Calculated properties

formula; space group; system; functional; remark; result; measured
LaAuSn; P63/mmc; -; OFR2; -; theoretical band gap 0.00 eV; -
hexagonal nickel dioxide; P63mc; (0001) biaxial strain, ε = -1.5%; vdW-DF-cx; doubtful: it relaxed to a cell whose proportions differ from the given one's by over 8%; "energy relative to the unstrained cell 5.343 meV/atom; mean in-plane stress, positive in tension -6.190 GPa"; -
orthorhombic Mo-W-Ir-Ni compound Mo3WIr2Ni2; Fmm2; -; LDA; doubtful: it includes the strain energy of another functional's geometry; energy of mixing from Mo2IrNi and W2IrNi in the Pmmm structure -2.131 meV/atom; -
monoclinic calcium tungstate; P2/c; -; DD-RSH-CAM; -; theoretical band gap 6.49 eV; -
monoclinic AgNCO; P21/m; -; rVV10; -; volume 15.0 Å³/atom; volume 14.89 Å³/atom (diffraction)
NaAgTe; P4/nmm; -; BEEF-vdW; -; formation energy -0.55 eV/atom; -
tetragonal W-Mn-Pt compound WMn2Pt; P4/mmm; -; GGA-PBEsol; -; formation energy -0.14 eV/atom; -
zircon-type lutetium phosphate; I41/amd; uniaxial strain ∥ [001]: -1.5%; PET-OMat-S (machine-learned potential); -; "energy relative to the unstrained cell 2.504 meV/atom; uniaxial stress, positive in tension -4.732 GPa"; -
Ca2AgAs; Fm-3m; -; HSE03; doubtful: the k-points may have missed a band edge, or a crossing of bands; theoretical band gap 0.30 eV; -
monoclinic La3Bi6SbAs2; C2/m; +1% (010) biaxial strain, out-of-plane dimension fixed; PET-OMat-S (machine-learned potential); doubtful: it relaxed to a cell whose proportions differ from the given one's by over 8%; lowest optical phonon at the zone centre (negative if imaginary) 16.40 cm⁻¹; -
GaAl2As2Sb; Cm; -; GGA-PBEsol; doubtful; electron effective mass 0.17 m_e; -
tetragonal Ti-V-Ru compound TiV3Ru4; P4/mmm; -; MACE-MPA-0 (machine-learned potential); -; "shear modulus (Hill average) 70.50 GPa; Young's modulus (Hill average) 191.7 GPa; elastic constant C11 336.4 GPa; elastic constant C12 153.6 GPa; elastic constant C13 195.7 GPa; elastic constant C33 288.6 GPa"; -